Calculations on orthorhombic MnCoSi with PET-OMat-S (machine-learned potential) yield an atomic volume of 12 Å³/atom. As measured, it has a volume of 12.34 Å³/atom (diffraction).
With r2SCAN, we obtain for YbI2 (#58) (+5.4% shear, axes [001] and [100]) a median photon energy of the optical transitions of 7.329 eV, an elastic strain energy of 3.286 meV per atom and a τ of 0.483 GPa.
Calculations on Hf2Pd3Si4 (P-3m1) with N12 yield an E_form of -0.3 eV atom⁻¹.
Calculations on Sc3In3Sb2Se4 (#2) with PET-OMat-S (machine-learned potential) yield an atomic volume of 27 Å³/atom.
Calculations on OsCuC5N6O (#107) with SOGGA11 yield a hole effective mass mh* harmonically averaged over directions of 2.355 m₀, a maximum site-projected spin moment of 0.680 μ_B and a median photon energy of the optical transitions of 6.241 eV.
Calculations on CrHfCN (#160) with PBEsol (remark: not the ground state) yield a crystal density of 10.42 g/cc, an avg. NN distance rNN of 2.127 Å, a lattice parameter along the a axis of 3.119 Å, a lattice constant c of 14.56 Å and an avg. NN distance at the Cr site (6 neighbors) of 2.122 Å.
With PBEsol, we obtain for RhNi6Ag (#123) (at the lattice parameters of RhNi6Cu) an avg. NN distance rNN of 2.469 Å and an avg. NN distance at the Ag site (12 neighbors) of 2.513 Å.
Calculations on Hg3ZnSTe3 (#160) (+3.6% shear, axes [11-20] and [0001]) with GW (G0W0@r²SCAN) yield a computed minimum direct band gap of 0.349 eV.
With MACE-MPA-0 (machine-learned potential), we obtain for Rh5Pd4 (#139) an atomic volume of 15 Å³/atom.
With r2SCAN, we obtain for Tl6WO12 (#148) an E_form of -1.1 eV atom⁻¹.
Calculations on Ta (#227) with revTPSS yield an atomic volume of 18 Å³/atom. In the lab, Ta (P-421m) shows a volume of 18.44 Å³/atom (295 K, diffraction).
With PET-OMat-S (machine-learned potential), we obtain for Ta3Pt5 (#65) a minimum optical phonon frequency ω_min at the Γ point (imaginary modes negative) of 80.15 1/cm.